Computed values

[HSE] K2MgGeS4 (C2): calculated widest gap near the Fermi level = 4.172 eV, calculated gap between filled and empty levels = 4.172 eV
[HSE] Ba5Cr5O14 (P-3m1) (remark: not the ground state; doubtful): calculated widest gap near the Fermi level = 1.785 eV
[vdW-DF2] MgZn2O3 (Cc, monoclinic), N incorporated on the O sublattice (site 1 of 3), 1 out of 18: calculated widest gap near the Fermi level = 1.065 eV, calculated gap between filled and empty levels = 0.350 eV; vs measured: MgZn2O3 (alloy, P63mc): band gap 3.99 eV (film, optical transmission)
[TASK] chalcopyrite ZnSnP2 (I-42d): calculated widest gap near the Fermi level = 1.856 eV, calculated gap between filled and empty levels = 1.856 eV; vs measured: band gap 1.66 eV (298 K, direct)
[HSE06+D3(BJ)] GeSe2 (germanium(IV) selenide) (C2/m, monoclinic), Te incorporated on the Se sublattice, 1 out of 24: calculated widest gap near the Fermi level = 1.448 eV, calculated gap between filled and empty levels = 1.448 eV; vs measured: undoped GeSe2 (amorphous, glass): optical gap 2.24 eV (approximate)
[HISS] ordered MgGa1.5Al0.5O4 (C2/m, monoclinic): calculated widest gap near the Fermi level = 6.040 eV, calculated gap between filled and empty levels = 6.040 eV
[HSE] c-trizirconium tetranitride (I-43d, cubic), Pb incorporated on the Zr sublattice, 1 out of 12: calculated widest gap near the Fermi level = 1.454 eV, calculated gap between filled and empty levels = 1.454 eV; vs measured: undoped Zr3N4 (cubic (c-Zr3N4), I-43d): band gap 1.6 eV
[revM06] H4CdCN2OCl2 (P-1, triclinic), Se incorporated on the O sublattice, 1 out of 4: calculated widest gap near the Fermi level = 5.567 eV, calculated gap between filled and empty levels = 5.567 eV
[GGA-PBEsol] zinc-blende gallium mononitride (F-43m, cubic), neutral N self-interstitial, 32-atom supercell: calculated widest gap near the Fermi level = 1.075 eV, calculated gap between filled and empty levels = 0.000 eV; vs measured: undoped GaN (zincblende, F-43m): band gap 3.3 eV (0 K, direct)
[HSE] monoclinic strontium metaniobate, S incorporated on the O sublattice (site 5 of 6), 1 out of 24: calculated widest gap near the Fermi level = 3.137 eV, calculated gap between filled and empty levels = 3.137 eV; vs measured: undoped SrNb2O6 (P21/c): band gap 4.18 eV (powder, UV-vis diffuse reflectance absorption edge)
[HSE] Ag2InBSe4 (I-4, tetragonal), Bi incorporated on the Se sublattice, 1 out of 16: calculated widest gap near the Fermi level = 0.767 eV, calculated gap between filled and empty levels = 0.767 eV, net spin moment of the cell = 1 μB
[HSE] Ca6SnO8 (Fm-3m, cubic): calculated widest gap near the Fermi level = 4.862 eV, calculated gap between filled and empty levels = 4.862 eV
[HSE] beta-trisilicon tetranitride, Pb incorporated on the Si sublattice, with 4.17% lead: calculated widest gap near the Fermi level = 4.265 eV, calculated gap between filled and empty levels = 4.265 eV; vs measured: undoped Si3N4 (amorphous): band gap 5.0 eV (approximate value)
[HSE] rhombohedral lanthanum aluminium oxide, H incorporated on the O sublattice, 1 out of 24: calculated widest gap near the Fermi level = 5.013 eV, calculated gap between filled and empty levels = 0.000 eV; vs measured: undoped LaAlO3 (perovskite, R-3c): band gap 5.6 eV
[Hartree-Fock] Cu2CdSiS4 (Pmn21, orthorhombic), Zr incorporated on the Cd sublattice, 1 out of 4 (remark: doubtful): calculated widest gap near the Fermi level = 6.322 eV; vs measured: undoped Cu2CdSiS4 (Pmn21): optical gap 2.52 eV (at an unstated temperature, by diffuse reflectance spectroscopy)
[DD-PBE0] Rb2KRhCl6 (P-3m1, trigonal): calculated widest gap near the Fermi level = 6.161 eV, calculated gap between filled and empty levels = 6.161 eV
[RS-DDH] rock-salt MgSe (Fm-3m): calculated widest gap near the Fermi level = 2.752 eV, calculated gap between filled and empty levels = 2.752 eV; vs measured: MgSe (zinc blende, F-43m): band gap 4.05 eV (300 K)
[HSE] Na3Ca2BiO6 (Fddd, orthorhombic), neutral Ca monovacancy, 24-atom supercell: calculated widest gap near the Fermi level = 2.622 eV, calculated gap between filled and empty levels = 0.495 eV, net spin moment of the cell = 2 μB, largest spin moment on one atom = 0.552 μB
[HSE] Rb2ReFCl5 (I4mm, tetragonal): calculated widest gap near the Fermi level = 2.812 eV, calculated gap between filled and empty levels = 2.812 eV, largest spin moment on one atom = 1.661 μB
[r²SCANh] Zn7S4Te3 (R3m, rhombohedral): calculated widest gap near the Fermi level = 1.216 eV, calculated gap between filled and empty levels = 1.216 eV
[optPBE-vdW] In7Te10 (R32, rhombohedral): calculated widest gap near the Fermi level = 0.970 eV, calculated gap between filled and empty levels = 0.970 eV
[revPBE0] SiO2 (silicon(IV) oxide) (Cc, monoclinic), Br incorporated on the O sublattice (site 2 of 4), 1 out of 24: calculated widest gap near the Fermi level = 3.649 eV, calculated gap between filled and empty levels = 3.266 eV, net spin moment of the cell = 1 μB, largest spin moment on one atom = 0.284 μB; vs measured: undoped SiO2 (quartz, P3121): band gap 9.0 eV (approximate)
[r²SCAN] Fr2YInI6 (Fm-3m), Br substituting for I, 1 in 24: calculated widest gap near the Fermi level = 2.671 eV, calculated gap between filled and empty levels = 2.671 eV
[r²SCAN] HfZr2Pt4Sb4 (I-42m), neutral Hf interstitial, 33-atom cell: calculated widest gap near the Fermi level = 0.877 eV, calculated gap between filled and empty levels = 0.000 eV
[HSE] Cu2GeS3 (copper germanium sulphide) (Fdd2, orthorhombic), P incorporated on the S sublattice (site 1 of 3), 1 out of 12: calculated widest gap near the Fermi level = 0.529 eV, calculated gap between filled and empty levels = 0.000 eV; vs measured: undoped Cu2GeS3 (Cc): band gap 1.65 eV (powder, 295 K, quantum-efficiency edge)
[HSE] delafossite YCuO2 (R-3m, rhombohedral): calculated widest gap near the Fermi level = 3.932 eV, calculated gap between filled and empty levels = 3.932 eV; vs measured: YCuO2 (phase not stated): optical gap 3.5 eV
[B3LYP] orthorhombic silicon(IV) selenide: calculated widest gap near the Fermi level = 3.004 eV, calculated gap between filled and empty levels = 3.004 eV; vs measured: SiSe2 (phase not stated): band gap 2.4 eV
[HSE] Mg2GeSe4 (I-42m), neutral Se-on-Ge antisite, 35-atom cell: calculated widest gap near the Fermi level = 1.686 eV, calculated gap between filled and empty levels = 1.686 eV; vs measured: undoped Mg2GeSe4 (orthorhombic, Pnma): band gap 2.02 eV (single crystal)
[HSE] Y3Sc2InN6 (P2/m): calculated widest gap near the Fermi level = 1.458 eV, calculated gap between filled and empty levels = 1.458 eV
[DFT-LDA] GeSb2Te4 (GST-124) (R3m, rhombohedral), Na incorporated on the Ge sublattice, 1 out of 7: calculated widest gap near the Fermi level = 0.279 eV, calculated gap between filled and empty levels = 0.000 eV
[DD-PBE0] ZnMn3O7 (R-3, rhombohedral), neutral Mn on the Zn site, 44-atom supercell (remark: not the ground state): calculated widest gap near the Fermi level = 2.110 eV, calculated gap between filled and empty levels = 2.110 eV, net spin moment of the cell = 41 μB, largest spin moment on one atom = 4.062 μB
[vdW-DF-cx] InGa3Al2N6 (Pmm2, orthorhombic): calculated widest gap near the Fermi level = 1.467 eV, calculated gap between filled and empty levels = 1.467 eV